Simulation summary

GGA-PBEsol gives C14 Laves phase Mg2Cu3Si an intrinsic (phonon-limited) resistivity along the easy transport direction at 300 K of 4.29 μΩ·cm, a resistivity anisotropy ρ_max/ρ_min of 2.31, a resistivity due to phonon scattering at 77 K, calculated with Ziman's formula of 0.76 μΩ·cm, a phonon-limited TCR at 300 K of 0.389 % per K, an electron momentum relaxation time at 300 K (Drude model) of 24.6 fs and a ħω_p (PBEsol) of 5.36 eV.

r²SCAN predicts that La2Y2Rh3 (I213) has an intrinsic (phonon-limited) resistivity along the easy transport direction at 300 K of 131.47 μΩ·cm.

r²SCAN gives Hf4C3N (C2/m) an intrinsic (phonon-limited) resistivity along the easy transport direction at 300 K of 11.14 μΩ·cm, a resistivity anisotropy ρ_max/ρ_min of 1.08, a r2SCAN electron-phonon resistivity at 77 K in the Ziman approximation of 1.02 μΩ·cm, a temperature coefficient of the phonon-limited resistivity at 300 K in r2SCAN of 0.489 % per K, a Drude momentum relaxation time at T = 300 K calculated with r²SCAN of 15.6 fs and a Drude plasma frequency calculated with r2SCAN of 5.23 eV.

GGA-PBEsol gives Hf2ZrC2 (hafnium zirconium carbide) (C2/m) an intrinsic (phonon-limited) resistivity along the easy transport direction at 300 K of 15.69 μΩ·cm, a resistivity anisotropy ρ_max/ρ_min of 1.81, a resistivity due to phonon scattering at 77 K, calculated with Ziman's formula of 1.90 μΩ·cm, a phonon-limited TCR at 300 K of 0.452 % per K, an electron momentum relaxation time at 300 K (Drude model) of 19.9 fs and a ħω_p (PBEsol) of 3.62 eV.

r²SCAN gives the Zr-Ga compound Zr2Ga (I4/mcm) an intrinsic (phonon-limited) resistivity along the easy transport direction at 300 K of 26.51 μΩ·cm.

GGA-PBEsol gives the Fe-Zn compound Fe3Zn5 (P4/mmm) an intrinsic (phonon-limited) resistivity along the easy transport direction at 300 K of 13.52 μΩ·cm, a mean spin polarization of the phonon-limited electrical conductivity of 80 %, an absolute value of the average spin polarisation of the phonon-limited current of 80 % and a maximum current spin polarization in any direction (electron–phonon scattering only) of 94 %.

GGA-PBEsol gives Ba3Pd4As4 (barium palladium arsenide) (C2/m) an intrinsic (phonon-limited) resistivity along the easy transport direction at 300 K of 83.47 μΩ·cm, a resistivity anisotropy ρ_max/ρ_min of 1.98, a resistivity due to phonon scattering at 77 K, calculated with Ziman's formula of 26.15 μΩ·cm, a phonon-limited TCR at 300 K of 0.341 % per K, an electron momentum relaxation time at 300 K (Drude model) of 4.7 fs and a ħω_p (PBEsol) of 3.00 eV.

r²SCAN gives rock-salt TiN (Fm-3m) (spin-orbit: if heavy) an intrinsic (phonon-limited) resistivity along the easy transport direction at 300 K of 16.48 μΩ·cm, a resistivity anisotropy ρ_max/ρ_min of 1.00, a ρph(77 K) from Ziman's formula (r2SCAN, with any SOC correction) of 1.19 μΩ·cm, a temperature coefficient of the phonon-limited resistivity at 300 K (r2SCAN, with any spin-orbit correction) of 0.435 % per K, a Drude relaxation time at 300 K (r2SCAN, with any spin-orbit correction) of 4.8 fs and a plasma frequency (r2SCAN, with any SOC correction) of 7.86 eV.

r²SCAN gives MgZr3Zn4 (I4/mmm) an intrinsic (phonon-limited) resistivity along the easy transport direction at 300 K of 31.24 μΩ·cm.

r²SCAN predicts that the Ca-Ag-Ga compound CaAg4Ga2 (P4_2/mnm) has an intrinsic (phonon-limited) resistivity along the easy transport direction at 300 K of 15.56 μΩ·cm.

GGA-PBEsol predicts that the Fe-Co-Al compound FeCo3Al2 (P4/mmm) has an intrinsic (phonon-limited) resistivity along the easy transport direction at 300 K of 4.50 μΩ·cm.

r²SCAN predicts that the Mg-Ni-Ir compound MgNiIr (P4_322) has an intrinsic (phonon-limited) resistivity along the easy transport direction at 300 K of 22.44 μΩ·cm, a resistivity anisotropy ρ_max/ρ_min of 1.94, a r2SCAN electron-phonon resistivity at 77 K in the Ziman approximation of 4.21 μΩ·cm, a temperature coefficient of the phonon-limited resistivity at 300 K in r2SCAN of 0.362 % per K, a Drude momentum relaxation time at T = 300 K calculated with r²SCAN of 15.0 fs and a Drude plasma frequency calculated with r2SCAN of 3.49 eV.

r²SCAN gives LaNi4P3 (lanthanum nickel phosphide) (P4/mmm) an intrinsic (phonon-limited) resistivity along the easy transport direction at 300 K of 33.74 μΩ·cm.

GGA-PBEsol gives Ca3ZnO (calcium zinc oxide) (I4/mcm) an intrinsic (phonon-limited) resistivity along the easy transport direction at 300 K of 45.48 μΩ·cm, a resistivity anisotropy ρ_max/ρ_min of 1.15, a resistivity due to phonon scattering at 77 K, calculated with Ziman's formula of 9.47 μΩ·cm, a phonon-limited TCR at 300 K of 0.349 % per K, an electron momentum relaxation time at 300 K (Drude model) of 8.9 fs and a ħω_p (PBEsol) of 3.41 eV.

r²SCAN predicts that the Ca-Rh-Ga compound CaRhGa6 (P4/mmm) has an intrinsic (phonon-limited) resistivity along the easy transport direction at 300 K of 18.71 μΩ·cm.

r²SCAN predicts that the Sc-Sn compound Sc5Sn4 (Cmce) has an intrinsic (phonon-limited) resistivity along the easy transport direction at 300 K of 30.68 μΩ·cm.

r²SCAN predicts that the Mg-Cu-Zn compound Mg2Cu3Zn (R-3m) has an intrinsic (phonon-limited) resistivity along the easy transport direction at 300 K of 4.10 μΩ·cm, a resistivity anisotropy ρ_max/ρ_min of 1.30, a r2SCAN electron-phonon resistivity at 77 K in the Ziman approximation of 0.71 μΩ·cm, a temperature coefficient of the phonon-limited resistivity at 300 K in r2SCAN of 0.366 % per K, a Drude momentum relaxation time at T = 300 K calculated with r²SCAN of 17.4 fs and a Drude plasma frequency calculated with r2SCAN of 7.62 eV.

GGA-PBEsol gives BaNiGe (Pnma) an intrinsic (phonon-limited) resistivity along the easy transport direction at 300 K of 79.10 μΩ·cm, a resistivity anisotropy ρ_max/ρ_min of 2.57, a resistivity due to phonon scattering at 77 K, calculated with Ziman's formula of 23.48 μΩ·cm, a phonon-limited TCR at 300 K of 0.349 % per K, an electron momentum relaxation time at 300 K (Drude model) of 10.0 fs and a ħω_p (PBEsol) of 2.04 eV.

r²SCAN gives the La-Pt compound LaPt5 (P6/mmm) an intrinsic (phonon-limited) resistivity along the easy transport direction at 300 K of 14.12 μΩ·cm.

r²SCAN gives CuAsSe (Pmn2_1) an intrinsic (phonon-limited) resistivity along the easy transport direction at 300 K of 28.95 μΩ·cm.

GGA-PBEsol predicts that ScZr2Te4 (scandium zirconium telluride) (C2/m) has an intrinsic (phonon-limited) resistivity along the easy transport direction at 300 K of 92.86 μΩ·cm, a resistivity anisotropy ρ_max/ρ_min of 2.77, a resistivity due to phonon scattering at 77 K, calculated with Ziman's formula of 26.51 μΩ·cm, a phonon-limited TCR at 300 K of 0.345 % per K, an electron momentum relaxation time at 300 K (Drude model) of 6.6 fs and a ħω_p (PBEsol) of 2.44 eV.

GGA-PBEsol predicts that WMo2MnB4 (tungsten molybdenum manganese boride) (Imm2) has an intrinsic (phonon-limited) resistivity along the easy transport direction at 300 K of 16.83 μΩ·cm, an absolute value of the average spin polarisation of the phonon-limited current of 0.00 % and a maximum current spin polarization in any direction (electron–phonon scattering only) of 0.00 %.

GGA-PBEsol predicts that rock salt ZrN (Fm-3m) has an intrinsic (phonon-limited) resistivity along the easy transport direction at 300 K of 11.10 μΩ·cm, a resistivity anisotropy ρ_max/ρ_min of 1.00, a resistivity due to phonon scattering at 77 K, calculated with Ziman's formula of 0.92 μΩ·cm, a phonon-limited TCR at 300 K of 0.436 % per K, an electron momentum relaxation time at 300 K (Drude model) of 5.5 fs and a ħω_p (PBEsol) of 8.92 eV. In the lab, ZrN (Fm-3m) shows a plasma energy of 8.08 eV (film, Drude-Lorentz fit to a published dielectric function).

r²SCAN gives VB (vanadium boride) (Pnma) (spin-orbit: if heavy) an intrinsic (phonon-limited) resistivity along the easy transport direction at 300 K of 9.64 μΩ·cm, a resistivity anisotropy ρ_max/ρ_min of 1.46, a ρph(77 K) from Ziman's formula (r2SCAN, with any SOC correction) of 0.40 μΩ·cm, a temperature coefficient of the phonon-limited resistivity at 300 K (r2SCAN, with any spin-orbit correction) of 0.497 % per K, a Drude relaxation time at 300 K (r2SCAN, with any spin-orbit correction) of 33.1 fs and a plasma frequency (r2SCAN, with any SOC correction) of 3.59 eV.